Calculated properties

Calculations on HfO₈TiZr₂ [C222, #21] (uniaxial [001] strain of -1.6%) with PET-OMat-S (machine-learned potential) (remark: without LO-TO splitting) yield a top optical phonon of 797 cm-1. Calculations on CoMnNi₆ [P4/mmm, #123] with MEAM (force field) (remark: without LO-TO splitting) yield a top optical phonon of 317 cm-1. Calculations on ordered Ni₂In₀.₅Ga₀.₅ [P6̄m2, #187] with MACE-MPA-0 (machine-learned potential) (remark: without LO-TO splitting) yield a top optical phonon of 267 cm-1. With LDA, we obtain for CN₃V₄ [Cmmm, #65] (remark: without LO-TO splitting) a top optical phonon of 737 cm-1. Calculations on AgFSSr [P4/nmm, #129] (-3.6% strain along the [001] axis, no transverse cell relaxation) with PBEsol (remark: without LO-TO splitting) yield a top optical phonon of 321 cm-1. Calculations on ordered Zr₀.₅Hf₀.₅Si [P2₁/m, #11] with PET-MAD-S 1.6 (machine-learned potential) (remark: without LO-TO splitting) yield a top optical phonon of 403 cm-1. In experiments on unstrained PbTe (rocksalt, Fm-3m), the highest zone-centre phonon is 31.46 cm⁻¹ (296 K, inelastic neutron scattering). With CHGNet 0.3.0 (machine-learned potential), we obtain for rock-salt PbTe [Fm-3m] (-1.5% uniaxial strain along [111]) (remark: without LO-TO splitting) a top optical phonon of 27 cm-1. Calculations on Al₂NiRu [P4/mmm, #123] (under biaxial strain of +3% in the (001) plane) with PBE (remark: without LO-TO splitting) yield a top optical phonon of 387 cm-1. With PBEsol, we obtain for HfN [P6₃/mmc, #194] (uniaxial [0001] strain of +2.4%) (remark: without LO-TO splitting) a top optical phonon of 628 cm-1. Calculations on O₆RuSr₂Ti [P4/mmm, #123] with MACE-MPA-0 (machine-learned potential) (remark: without LO-TO splitting) yield a top optical phonon of 632 cm-1. With PET-OMat-S (machine-learned potential), we obtain for MgMnSSe [Pmm2] (remark: not the ground state; without LO-TO splitting) a top optical phonon of 311 cm-1. In experiments on MgO (rocksalt, Fm-3m), the highest zone-centre phonon is 401 cm⁻¹ (powder, IR absorption). With PBE, we obtain for MgO [P6₃mc, #186] (remark: without LO-TO splitting) a top optical phonon of 637 cm-1. With SevenNet-0 (machine-learned potential), we obtain for NaSb₂Se₄Tl [C2/m, #12] (uniaxial [001] strain of +2%) (remark: without LO-TO splitting) a top optical phonon of 166 cm-1. Measurements on AsGa (P63mc) find a highest zone-centre phonon of 267 cm⁻¹ (nanostructure, Raman scattering at room temperature). With GFN1-xTB (tight binding), we obtain for wurtzite AsGa [P6₃mc, #186] (uniaxial [112̄0] strain of +1.2%) (remark: without LO-TO splitting) a top optical phonon of 214 cm-1. Calculations on ordered Hg₀.₅Zn₀.₅Te [R3m, #160] with r²SCAN (remark: without LO-TO splitting) yield a top optical phonon of 170 cm-1. Calculations on BiCoMn [Pnma, #62] with PET-OMat-S (machine-learned potential) (remark: without LO-TO splitting) yield a top optical phonon of 212 cm-1. With MACE-MPA-0 (machine-learned potential), we obtain for InAlO3 [R32] (remark: without LO-TO splitting) a top optical phonon of 654 cm-1. With PBEsol, we obtain for ordered CdS₀.₅Se₀.₅ [P4/mmm, #123] (+1.6% strain along the [001] axis, no transverse cell relaxation) (remark: without LO-TO splitting) a top optical phonon of 184 cm-1. Calculations on ordered Cd₀.₅Zn₀.₅S [P3m1, #156] (uniaxial [0001] strain of -1.2%) with PBEsol (remark: without LO-TO splitting) yield a top optical phonon of 329 cm-1. In experiments on ClLi (Fm-3m), the highest zone-centre phonon is 201 cm⁻¹ (film, far-infrared transmission). Calculations on B1 ClLi (uniaxial [111] strain of -2%) with PET-MAD-S 1.6 (machine-learned potential) (remark: without LO-TO splitting) yield a top optical phonon of 198 cm-1. With PBEsol, we obtain for CaO₂Zn [P4̄m2, #115] (under biaxial strain of -0.75% in the (001) plane) (remark: without LO-TO splitting) a top optical phonon of 477 cm-1. With PBEsol, we obtain for ordered Ta₀.₅Nb₀.₅ [Cmmm, #65] (+1.5% shear, axes [010] and [001]) (remark: without LO-TO splitting) a top optical phonon of 168 cm-1. With BLYP, we obtain for ordered Cd₀.₅Zn₀.₅O [P3m1, #156] (remark: without LO-TO splitting) a top optical phonon of 490 cm-1. With PW91, we obtain for ordered Ta₀.₅Nb₀.₅Bi [Imm2, #44] (remark: without LO-TO splitting) a top optical phonon of 203 cm-1.